orthorhombic Al4BSb5 (Imm2) | r2SCAN+rVV10 | enthalpy of formation: -0.04 eV atom⁻¹
orthorhombic Ba2BiSb2 (Immm) | DFT (PBEsol) | DOS within ~0.2 eV of EF: 0.436 states/eV per atom
tetragonal Al2LaZn2 (P4/mmm) | WC | DOS within ~0.2 eV of EF: 0.283 states/eV per atom | polycrystalline shear modulus in the Voigt-Reuss-Hill approximation: 69.55 GPa | Hill Young's modulus EH: 164.5 GPa | elastic stiffness c11: 164.2 GPa | elastic stiffness c12: 36.22 GPa | elastic stiffness c13: 55.12 GPa
monoclinic ordered GeS1.5Se0.5 (Pm), +2% biaxial (100) strain at constant perpendicular cell length | rVV10 | lowest optical-branch frequency at the BZ center (negative for an imaginary mode): 82.27 1/cm
tetragonal I4InK3 (I4/mmm), under uniaxial strain of +3% in the [100] direction, other dimensions fixed | r2SCAN meta-GGA | elastic strain energy: 3.483 meV/atom | uniaxial stress σ (positive in tension): 0.782 GPa
tetragonal AgLu2Pd (P4/mmm) | LDA+U+SOC (remark: doubtful) | DOS within ~0.2 eV of EF: 0.570 states/eV per atom
chalcopyrite CuGaSe2 (I-42d), +2.25% biaxial (110) strain at constant perpendicular cell length | HSEsol | computed band gap: 1.24 eV [measured: unstrained CuGaSe2 (chalcopyrite, I-42d): band gap = 1.7 eV]
Ni2Au (Fd-3m) | r2SCAN meta-GGA | length of lattice vector a: 6.716 Å | crystal density: 13.79 g/cm3 | avg. NN distance rNN: 2.511 Å
VMo3 (Immm) | PBEsol+SOC | DOS within ~0.4 eV of EF: 0.567 states/eV per atom
rhombohedral InLa2O6Ti (R-3) | CAM-B3LYP (remark: without LO-TO splitting) | maximum zone-center phonon frequency (no LO-TO splitting): 699 1/cm
tetragonal CdO (I4/m), +3.6% axial strain in the [100] direction | HSE06 hybrid DFT | computed direct band gap: 1.544 eV | elastic strain energy: 4.684 meV/atom | uniaxial stress σ (positive in tension): 2.349 GPa [measured: unstrained CdO (Fm-3m): smallest direct gap = 2.2 eV]
trigonal C3MoTa2V3 (P3m1) | HSE06 hybrid DFT | enthalpy of formation: -0.57 eV atom⁻¹
orthorhombic BrCl3GeNa2 (Amm2) | revTPSS | me*: 0.63 m₀
rhombohedral ordered In0.6Al0.4P0.4As0.6 (R3m), +1% biaxial (0001) strain at constant perpendicular cell length | B3LYP | computed band gap: 1.12 eV
monoclinic ordered K0.5Na0.5TlI2 (P2/m), -1.5% axial strain in the [100] direction | DFT (PBEsol) | lowest optical-branch frequency at the BZ center (negative for an imaginary mode): 20.13 1/cm | average high-frequency dielectric constant: 4.399 | directionally averaged long-wavelength refractive index: 2.097
orthorhombic CaIn2S4 (Cccm) | DFT (PBEsol) | volume: 23.5 Å³/atom [measured: CaIn2S4 (Fd-3m): volume = 22.33 Å³/atom (diffraction)]